How well do first-principles methods describe α-CoSO4?

Formation energy: calculated: r²SCAN -1.409 eV/atom; r²SCAN+U -1.553 eV/atom | lab: -888 kJ/mol, or -1.534 eV/atom (formation enthalpy, powder, 298.15 K, calorimetry)
Curie-Weiss temperature: calculated: r²SCAN+U fit to orders -31 K; r²SCAN+U -31 K | lab: -47 K (α)
Density: calculated: r²SCAN 3.87 g/cm³; PBE 3.686 g/cm³; PBEsol 3.927 g/cm³; r²SCAN+U 3.84 g/cm³ | lab: 3.86 g/cm³ (α, 298 K, crystallographic); 3.87 g/cm³ (low-temperature orthorhombic, NiSO4 type, powder, 298 K)